Crystal, Symmetry, Case, Theory, Remark, Result, experiment
wurtzite CdSe, P63mc, -1.6% biaxial strain in the (0001) plane, PW91, -, lowest zone-center optical phonon frequency (negative if imaginary) 31.57 cm^-1, -
Pb2SnTiO6, R3m, "(0001) biaxial strain, ε = +1%", PBE, -, cell volume per atom 13.7 Å³ per atom, -
PtHgO2, P21/c, +2% axial strain along [010] at fixed cross-section, PBEsol, -, theoretical band gap 0.31 eV, -
Sc3Al2InN6, C2/m, "(001) biaxial strain, ε = -1.5%", SevenNet-0 (machine-learned potential), -, cell volume per atom 10.7 Å³ per atom, -
Co11ZnO16, P-4m2, -, r2SCAN, -, net magnetization 0.11 μ_B/atom, -
ScAlN2, C2/m, +1% biaxial strain in the (001) plane, PBEsol, -, a-axis length 10.13 Å; unit-cell parameter b 3.055 Å; unit-cell parameter c 5.239 Å; mass density 4.155 g/cm^3; mean nearest-neighbour (NN) spacing 2.101 Å; shortest Sc–X distance (X in the first shell) 2.122 Å, -
cubic BaTiO3, Pm-3m, -, WC, -, cell volume per atom 12.5 Å³ per atom, volume = 12.86 Å³/atom (diffraction)
PbHf2SiO8, P2, -, MS2, doubtful, harmonic mean of the directional hole effective masses 1.802 m_e, -
Ga2B3N4P, R3m, -, PET-OMat-S (machine-learned potential), doubtful: it includes the strain energy of another functional's geometry, E_form -0.51 eV per atom, -
ZnWO4, P2/c, -, PBE, doubtful, harmonic mean of the directional hole effective masses 1.748 m_e, -
ZrPCl, P-4m2, -, vdW-DF-cx, -, E_form -1.03 eV per atom, -
ordered Ga0.5Al0.5N, P2/m, -, PBE, doubtful: it includes the strain energy of another functional's geometry, energy difference ΔE with respect to the Pm ordered configuration 2.974 meV atom⁻¹, -
CaPd2As2, I4/mmm, -, rSCAN, -, electronic density of states near the Fermi level (within about 0.2 eV) 0.363 states/eV per atom, -
AuLiGa, F-43m, on the lattice of AuZnGa, LDA, -, K_0 72 GPa, -
ordered GaTe0.5Se0.25S0.25, P3m1, -, PBE+D3(BJ), -, elastic tensor component C33 34.28 GPa; elastic tensor component C44 10.36 GPa; Poisson's ratio from the Hill-averaged bulk and shear moduli 0.254, -
corundum-type In2O3, R-3c, -, BLYP, -, cell volume per atom 13.7 Å³ per atom, volume = 12.61 Å³/atom (diffraction)
CuCoS2, P-6m2, -, PBE+D3(BJ), -, net magnetization 0.43 μ_B/atom, -
TaSi, Cmmm, -, PET-OMat-S (machine-learned potential), -, cell volume per atom 15.9 Å³ per atom, -
TiWCN, R3m, -, PET-MAD-S 1.6 (machine-learned potential), -, cell volume per atom 10.1 Å³ per atom, -
Ta2ZrN3, P-62m, -, PBE+rVV10L, -, electronic density of states near the Fermi level (within about 0.2 eV) 0.248 states/eV per atom, -
Pb2TiHfO6, P4/mmm, -, MACE-MPA-0 (machine-learned potential), -, cell volume per atom 13.5 Å³ per atom, -
Pt3Au5, P4mm, -, EAM (force field), -, Hill shear modulus 32.80 GPa; E_Hill 92.80 GPa; elastic tensor component C11 266.6 GPa; elastic tensor component C12 145.7 GPa; elastic tensor component C13 162.9 GPa; elastic tensor component C33 185.8 GPa, -
ordered In0.875Al0.125P0.375Sb0.625, P3m1, -, PBEsol, -, cell volume per atom 30.3 Å³ per atom, -
orthorhombic tridymite (SiO2), C2221, "(001) biaxial strain, ε = -1%", PBEsol, -, a-axis length 4.951 Å; unit-cell parameter b 8.786 Å; unit-cell parameter c 8.321 Å; mass density 2.205 g/cm^3; mean nearest-neighbour (NN) spacing 1.615 Å; shortest O–X distance (X in the first shell) 1.610 Å, "SiO2 (C2221): a = 5.034, b = 8.755, c = 8.212 Å (diffraction, on the paper's own axes); unstrained SiO2 (α-tridymite, C2221): density = 2.26 g/cm³ (natural mineral)"